Simulation summary

When monoclinic Ga16La7O36W (Cm, monoclinic) is calculated with r²SCAN (remark: the magnetic order is undecided), the largest site-resolved magnetic moment is 1.20 μ_B, the magnetization is 0.05 T and the energy of the lowest non-ferromagnetic order relative to the ferromagnetic state is 0.0 meV per magnetic atom.
We ran r2SCAN+U on rhombohedral Cu16Gd15LaO48 (R32, rhombohedral) (remark: the magnetic order is undecided) and found that its largest site-resolved magnetic moment is 6.86 μ_B and its magnetization is 0.09 T.
We ran r2SCAN+rVV10 on tetragonal As8In7S32V (I-4, tetragonal) (remark: the magnetic order is undecided) and found that its largest site-resolved magnetic moment is 1.56 μ_B, its magnetization is 0.02 T and its energy of the lowest non-ferromagnetic order relative to the ferromagnetic state is 0.0 meV per magnetic atom.
When monoclinic Br16Ge5Mn3 (C2/m, monoclinic) is calculated with r²SCAN (remark: the magnetic order is undecided), the largest site-resolved magnetic moment is 4.51 μ_B, the magnetization is 0.08 T and the energy of the lowest non-ferromagnetic order relative to the ferromagnetic state is -1 meV per magnetic atom.
When monoclinic CaF5Ti (C2/c, monoclinic) is calculated with r²SCAN (remark: the magnetic order is undecided), the largest site-resolved magnetic moment is 0.69 μ_B, the magnetization is 0.11 T and the energy of the lowest non-ferromagnetic order relative to the ferromagnetic state is 0.0 meV per magnetic atom.
When cubic SrZr63 (Im-3m, cubic) is calculated with r²SCAN (remark: the magnetic order is undecided), the largest site-resolved magnetic moment is 0.30 μ_B, the magnetization is 0.01 T, the absolute value of the spin polarization at EF is 12 % and the energy of the lowest non-ferromagnetic order relative to the ferromagnetic state is -3 meV per magnetic atom.
When MnRh5Zn6 (Immm) is calculated with r²SCAN, the largest site-resolved magnetic moment is 4.02 μ_B, the magnetization is 0.00 T, the absolute value of the spin polarization at EF is 0.00 % and the energy of the lowest non-ferromagnetic order relative to the ferromagnetic state is -52 meV per magnetic atom.
When hexagonal InY3 (P63/mmc, hexagonal) is calculated with r²SCAN, the largest site-resolved magnetic moment is 0.38 μ_B, the magnetization is 0.18 T, the absolute value of the spin polarization at EF is 63 % and the energy of the lowest non-ferromagnetic order relative to the ferromagnetic state is 12 meV per magnetic atom.
We ran r²SCAN on orthorhombic O3RhSr (Pnma, orthorhombic) and found that its largest site-resolved magnetic moment is 0.50 μ_B, its magnetization is 0.19 T, its absolute value of the spin polarization at EF is 100 % and its energy of the lowest non-ferromagnetic order relative to the ferromagnetic state is 27 meV per magnetic atom.
Measurements on LiMnPO4 (Pnma) find an ordered moment of 4.29 μB (olivine, for Mn). We ran r2SCAN+U on lithiophilite (lithium manganese(II) phosphate) and found that its largest site-resolved magnetic moment is 4.24 μ_B, its magnetization is 0.00 T and its energy of the lowest non-ferromagnetic order relative to the ferromagnetic state is -13 meV per magnetic atom.
We ran r²SCAN on hexagonal Ce2Ge7Ir12 (P-6, hexagonal) (remark: the magnetic order is undecided) and found that its largest site-resolved magnetic moment is 0.69 μ_B, its magnetization is 0.02 T, its absolute value of the spin polarization at EF is 28 % and its energy of the lowest non-ferromagnetic order relative to the ferromagnetic state is -23 meV per magnetic atom.
We ran r2SCAN+U on monoclinic Mn16O31Sb (Cm, monoclinic) (remark: the magnetic order is undecided) and found that its largest site-resolved magnetic moment is 3.20 μ_B, its magnetization is 1.29 T and its absolute value of the spin polarization at EF is 100 %.
When tetragonal FeMgSn4 (I4/mcm, tetragonal) is calculated with r²SCAN, the largest site-resolved magnetic moment is 2.48 μ_B, the magnetization is 0.00 T, the absolute value of the spin polarization at EF is 0.00 % and the energy of the lowest non-ferromagnetic order relative to the ferromagnetic state is -183 meV per magnetic atom.
When rhombohedral Fe5Ir4 (R-3m, rhombohedral) is calculated with r²SCAN, the largest site-resolved magnetic moment is 3.05 μ_B, the magnetization is 0.32 T, the absolute value of the spin polarization at EF is 24 % and the energy of the lowest non-ferromagnetic order relative to the ferromagnetic state is -139 meV per magnetic atom.
We ran r²SCAN on triclinic As24N8Sn16TcZn15 (P1, triclinic) (remark: the magnetic order is undecided) and found that its largest site-resolved magnetic moment is 0.12 μ_B, its magnetization is 0.00 T and its absolute value of the spin polarization at EF is 26 %.
We ran r2SCAN+rVV10 on tetragonal Co5MgTi4 (P4/mmm, tetragonal) (remark: the magnetic order is undecided) and found that its largest site-resolved magnetic moment is 1.38 μ_B, its magnetization is 0.28 T, its absolute value of the spin polarization at EF is 52 % and its energy of the lowest non-ferromagnetic order relative to the ferromagnetic state is 2 meV per magnetic atom.